Calculated properties

Compound  Symmetry  Case  Method  Result  measured
YScTi2V2Ir4  C222  -3% biaxial strain in the (001) plane  HISS  theoretical band-gap energy 0.00 eV  -
hexagonal TiC (titanium carbide)  P6_3/mmc  at 6 GPa  MEAM (force field)  cell volume per atom 10.8 Å³/atom  TiC (Fm-3m) at ambient pressure: volume = 10.13 Å³/atom (diffraction)
monoclinic C12H8AgN5O3  C2  at 1.5 GPa  HSE06+D3(BJ)  electron effective mass m* 2.16 m₀  -
tetragonal MgPdLa2Sb2O2  P-4m2  -  GGA-PBEsol  cell volume per atom 21.1 Å³/atom  -
monoclinic ZrS3 (zirconium trisulfide)  P2_1/m  +2.25% shear strain between [001] and [010]  rev-vdW-DF2  hole effective mass mh* harmonically averaged over directions 0.689 m₀; strain energy per atom 0.667 meV per atom; shear stress 0.450 GPa  unstrained ZrS3 (P21/m): hole mass = 0.87 m_e (along b, nano-ARPES)
monoclinic Al2PtSr  P2_1/m  -  GGA-PBEsol  formation energy per atom -0.80 eV atom⁻¹  -
orthorhombic FeB (iron monoboride)  Pnma  -  PBEsol+DMFT  largest long-lived d-shell local moment in the paramagnetic state 0.811 μB; instantaneous d-shell moment (maximum over sites) 1.846 μB; ratio of the quasiparticle effective mass to the band mass 2.208  -
tetragonal ordered SnS0.2Se0.8  I4/m  -  PET-OMat-S (machine-learned potential)  formation energy per atom -0.43 eV atom⁻¹  -
BeZnSeTe  Pmm2  -3% biaxial strain in the (010) plane  MACE-MPA-0 (machine-learned potential)  strain energy per atom 16.10 meV per atom; mean biaxial stress (tension positive) -3.693 GPa  -
Rh4Co2In2BC  I4/mmm  -  r²SCAN  net spin moment 0.25 μ_B/atom  -
tetragonal Rh2Ni6La4SiGe7  I-42m  -  AM05  theoretical band-gap energy 0.00 eV  -
cubic ZnRu2W  Fm-3m  -  MACE-MPA-0 (machine-learned potential)  bulk modulus B 304 GPa  -
tetragonal Zr3Mg5  I4/mmm  -4.5% biaxial strain in the (001) plane  EAM (force field)  strain energy per atom 42.56 meV per atom; mean biaxial stress (tension positive) -7.855 GPa  -
monoclinic Ni3Pt4IrSi4  Pm  -  SevenNet-0 (machine-learned potential)  cell volume per atom 13.2 Å³/atom  -
Rb2Hg3Pb2S8  P-1  -  HSE  theoretical band-gap energy 1.95 eV  -
tetragonal Ni9CoFe2  P4/mmm  -  GGA-PBEsol  formation energy per atom -0.04 eV atom⁻¹  -